Computed values

Compound; Space group; Case; Theory; Remark; Result; experiment
K3ZnF6; P-1; -; r2SCAN+D3(BJ); -; mean atomic volume 16 A^3/atom; -
MgPb6Se7; I4/mmm; -; DFT-HSE06; -; computed band gap E_g 1.1 eV; -
Ca2CdSbBi; Cmc2_1; -; PET-OMAD-S+D3(BJ) (machine-learned potential); -; mean atomic volume 27 A^3/atom; -
NbRu5Al4; P4/mmm; -; DFT-r2SCAN; without LO-TO splitting; ω_max(Γ) 358 1/cm; -
Ag2CuCoSr4N2; I4/mmm; -; HISS; -; mean atomic volume 22 A^3/atom; -
LaAcK2O4; P2/m; -; DFT-PBEsol; -; "softest optical mode frequency at q = 0 (negative if unstable) 59.81 1/cm; ε_∞ (isotropic average) 3.708; long-wavelength index of refraction (isotropic average) 1.926"; -
ordered Cs0.5K0.5NaS; P4mm; -; DD-RSH-CAM; -; computed band gap E_g 4.2 eV; -
CaMg2Al2N4; Cm; -; PET-MAD-S 1.6 (machine-learned potential); -; formation energy from the elements -1.3 eV atom⁻¹; -
SnCuRu; P4/nmm; -; MS-B86bl; -; density of states N(E) averaged over approximately E_F ± 0.2 eV 0.742 states/eV per atom; -
WTa2TiN4; P3m1; -; DFT-PBEsol; -; "elastic tensor component C33 799.2 GPa; elastic tensor component C44 223.9 GPa; isotropic Poisson ratio (VRH) 0.220; polycrystalline P-wave velocity 7.109 km s⁻¹; polycrystalline transverse sound velocity 4.258 km s⁻¹; θ_D^el 646.7 K"; -
W6Ge2P; P-62m; -; DFT-r2SCAN; -; mean atomic volume 15 A^3/atom; -
Ru4NiCo3; Im-3m; -; HSEsol; doubtful; softest optical mode frequency at q = 0 (negative if unstable) 62.80 1/cm; -
SnMn2S6; P-3m1; -; rVV10; -; "elastic tensor component C44 10.25 GPa; maximum local spin moment 2.976 Bohr magnetons; isotropic Poisson ratio (VRH) 0.252"; -
AtBr3; Cmc2_1; -; TASK; -; computed band gap E_g 1.2 eV; -
CdIrSr2; Cm; (001) biaxial strain, ε = +0.75%; DFT-HSE06; -; "density of states N(E) averaged over approximately E_F ± 0.2 eV 0.635 states/eV per atom; mean magnitude of the group velocity on the Fermi surface 4.387 10⁵ m/s; strain energy 1.152 meV atom⁻¹; mean in-plane stress (negative in compression) 0.757 GPa"; -
delta′-NbN; P63/mmc; -1.5% uniaxial strain along [1-100]; MN15-L; -; "density of states N(E) averaged over approximately E_F ± 0.2 eV 0.179 states/eV per atom; mean magnitude of the group velocity on the Fermi surface 4.688 10⁵ m/s"; -
H2Ba2SOI2; Cm; -; DSH; -; computed direct band gap 5.635 eV; -
Sn2Mn2Y; I4/mmm; -; PBEsol+DMFT; not the ground state; computed band gap E_g 0.0 eV; -
TiSn2Se4Te2; C2/m; -; r2SCAN+D3(BJ)-ATM+SOC; -; mean atomic volume 27 A^3/atom; -
Rb2TeBrCl5; Cm; -; DFT-HSE06; doubtful: it includes the strain energy of another functional's geometry; alloy formation enthalpy from the I4/m parent compounds Rb2TeBr6 and Rb2TeCl6 1.912 meV atom⁻¹; -
Si3C; Pmn2_1; (100) in-plane biaxial strain of -1.5%, no out-of-plane cell relaxation; DFT-HSE06; -; density of states N(E) averaged over approximately E_F ± 0.2 eV 0.041 states/eV per atom; -
La2O2Se; I4/mmm; +0.5% biaxial strain in the (001) plane; DFT-HSE06; -; computed direct band gap 3.604 eV; -
Al2Ca3Te6; R3; (0001) biaxial strain, ε = -2%; DFT-r2SCAN; "doubtful: it relaxed to a cell whose proportions differ from the given one's by over 8%; without LO-TO splitting"; ω_max(Γ) 332 1/cm; -
PbPO2Br; I4mm; -; DFT-r2SCAN; -; mean atomic volume 18 A^3/atom; -
Ni7Fe; Fm-3m; -; DFT-PBEsol; -; magnetization M 0.9 μB/atom; -
PdYLiSi; F-43m; -; DFT-PBEsol; -; softest optical mode frequency at q = 0 (negative if unstable) 160.1 1/cm; -
Mg4Pt2InAl; P-6m2; -; PET-OMAD-S (machine-learned potential); -; "elastic tensor component C44 34.70 GPa; isotropic Poisson ratio (VRH) 0.310; polycrystalline P-wave velocity 4.491 km s⁻¹; polycrystalline transverse sound velocity 2.358 km s⁻¹; θ_D^el 296.8 K"; -
ThLi2Rb2O4; C2/m; -; r2SCAN+D4; without LO-TO splitting; ω_max(Γ) 571 1/cm; -
Heusler GaMnCo2; Fm-3m; ε_[111] = +4.5%, uniaxial; HISS; doubtful; mean atomic volume 14 A^3/atom; -
CuAg2Pt3; P-3m1; ε_[11-20] = -2%, uniaxial; DFT-HSE06; -; "density of states N(E) averaged over approximately E_F ± 0.2 eV 0.309 states/eV per atom; strain energy 5.086 meV atom⁻¹; uniaxial stress (tension positive) -5.580 GPa"; -
3R-gallium selenide; -; -; HSE06+D3(BJ); -; computed direct band gap 1.854 eV; band gap 2.01 eV (295 K, photoluminescence peak)
Mg4BeS4Te; R3m; -; r2SCAN+D4; -; conduction-band effective mass 0.28 m0; -